DFT results

Q: What does AM05 give for PbS in R3m, #160?
A: The volume per atom is 31.3 Å³/atom.
As measured, PbS (Fm-3m) has a volume of 25.86 Å³/atom (120 K, diffraction).

Task: estimate the rVV10 result for ZnThBr6 in C2/m.
Answer: directional harmonic mean hole mass ⟨1/mh*⟩⁻¹ 1.534 mₑ, VRH shear modulus G 9.85 GPa, aggregate Young's modulus Y (VRH) 25.48 GPa and Hill-averaged Poisson ratio 0.293

Q: What does PBE0 give for GaLiSe2 in P-4m2, #115?
A: The calculated lowest direct bandgap is 3.035 eV.
In the lab, GaLiSe2 (Pna21) shows a band gap of 3.34 eV (single crystal, 298 K).

Q: What does PBEsol give for MoPd2 in R-3m?
A: The resistivity–mean free path product in the basal plane is 5.348 10⁻¹⁶ Ω m² and the out-of-plane (c-axis) ρλ product is 8.920 10⁻¹⁶ Ω m².

Task: estimate the AM05 result for AsIn3P2 in Pmm2, #25.
Answer: calculated energy band gap 0.21 eV

Task: estimate the HISS+SOC result for Cd5ZnSeS3Te2 in Cm (-1% biaxial strain in the (010) plane).
Answer: calculated lowest direct bandgap 1.668 eV, strain energy per atom 1.472 meV/atom and direction-averaged in-plane stress σip (positive for tension) -0.849 GPa

Task: estimate the HSE06 result for AsLaMgO in P4/nmm, #129.
Answer: calculated energy band gap 1.95 eV

Task: estimate the PBEsol result for YAgOS in R-3m.
Answer: volume per atom 16.8 Å³/atom

Q: What does LAK give for 3C-CSi in F-43m, #216 (+4.5% (111) biaxial strain, out-of-plane dimension fixed)?
A: The strain energy per atom is 72.00 meV/atom and the direction-averaged in-plane stress σip (positive for tension) is 22.54 GPa.

Q: What does r2SCAN give for AlBP2 in P-4m2 (-1% uniaxial strain along [110])?
A: The calculated lowest direct bandgap is 1.015 eV.

Task: estimate the PBEsol result for CSi7 in P-4m2, #115.
Answer: DOS near EF (about ±0.2 eV) 0.059 states/eV per atom

Q: What does PET-OMat-S (machine-learned potential) give for Fe3OsRu2Ta3Zn3 in Imm2, #44?
A: The E_f is -0.15 eV per atom.

Task: estimate the SOGGA result for AgLi2Zn in P4/mmm, #123 (pressurized to 6 GPa) (remark: doubtful).
Answer: mean carrier speed at the Fermi energy 9.066 10⁵ m/s

Task: estimate the PET-MAD-S 1.6 (machine-learned potential) result for BeHg3S4 in P-43m, #215.
Answer: volume per atom 22.5 Å³/atom

Task: estimate the revTPSS result for Nb2RuAl3 in P63/mmc.
Answer: DOS near EF (about ±0.4 eV) 0.662 states/eV per atom

Q: What does HSE06 give for 1T-MnSe2 in P-3m1, #164 (+2.25% (0001) biaxial strain, out-of-plane dimension fixed)?
A: The DOS near EF (about ±0.2 eV) is 0.230 states/eV per atom, the spin polarization near EF is 92.86 % and the maximum local spin moment is 3.856 Bohr magnetons.
When unstrained MnSe2 (cubic, Pa-3) is measured, the ordered moment is 5 μB (for Mn, 4.2 K).

Task: estimate the PBEsol result for Li2MgIn in Fm-3m.
Answer: volume per atom 18.2 Å³/atom

Task: estimate the r2SCAN result for InPbTi6 in Pm-3, #200 (remark: without LO-TO splitting).
Answer: highest phonon wavenumber at q = 0 (without LO–TO splitting) 325 1/cm

Q: What does HSE06 give for L12 Rh3Ta in Pm-3m, #221 (uniaxial [110] strain of -3.6%, laterally clamped) (remark: without LO-TO splitting)?
A: The highest phonon wavenumber at q = 0 (without LO–TO splitting) is 288 1/cm.

Q: What does rVV10 give for HgSiTe in P3m1, #156?
A: The DOS near EF (about ±0.4 eV) is 0.278 states/eV per atom and the Γ-point frequency of the computational cell's topmost phonon branch is 232.4 1/cm.

Q: What does HSEsol give for AlN2Nb4Zn in P-6m2, #187?
A: The volume per atom is 13.8 Å³/atom.

Task: estimate the LAK result for La3N2 in R-3m, #166.
Answer: calculated energy band gap 0.00 eV

Task: estimate the HSE06 result for TaPtAl in F-43m (on the lattice of TaPtGa).
Answer: calculated lowest direct bandgap 1.210 eV

Task: estimate the PBEsol+SOC result for FeNb5 in P4/mmm, #123.
Answer: DOS near EF (about ±0.4 eV) 1.043 states/eV per atom, maximum local spin moment 1.164 Bohr magnetons and largest orbital moment magnitude on any atom 0.032 Bohr magnetons